WC predicts that tetragonal ScRuGa5 (P4/mmm) has an atomic volume of 16.7 A^3/atom.

DFT (PBEsol) predicts that MgSnF6 (Fm-3m) (at 16 GPa) has an atomic volume of 13.4 A^3/atom.

hybrid DFT (HSE06) gives hexagonal YbHgSn (P63mc) ((0001) in-plane biaxial strain of +2%) an atomic volume of 27.2 A^3/atom.

DFT (PBEsol) gives monoclinic Sn2Ge3Se6 (C2) an atomic volume of 24.0 A^3/atom.

DFT (r2SCAN) gives β-antimony dioxide an atomic volume of 12.9 A^3/atom. In the lab, it shows a volume of 12.66 Å³/atom (diffraction).

GFN1-xTB (tight binding) predicts that monoclinic ordered AlP0.4As0.6 (C2) has an atomic volume of 21.5 A^3/atom.

HSE06+D3(BJ) predicts that ZrTi2Se6 (P-3m1) (-2.4% uniaxial strain along [1-100]) has an atomic volume of 21.1 A^3/atom.

SevenNet-l3i5 (machine-learned potential) predicts that SnGe4Si (Imm2) (at 3 GPa) has an atomic volume of 23.8 A^3/atom.